First-principles data

Within DFT (PBE), wurtzite GaAs [P63mc] is found to have a crystallographic density D_x of 5.054 g/cc, a mean nearest-neighbor separation of 2.487 angstrom, an a-axis length of 4.053 angstrom, a c lattice constant of 6.681 angstrom and a ⟨d_NN⟩ (As site, 4-fold coordination) of 2.490 angstrom. Experiment gives it a = 3.989, c = 6.564 Å (powder). Experiment gives GaAs (zincblende, F-43m) a density of 5.32 g/cm³ (300 K).
Within DFT (PBE), monoclinic BaSr₃Pb₄ [Cm] (-1% equibiaxial strain in (001)) is found to have an average volume per atom of 38.2 A^3/atom.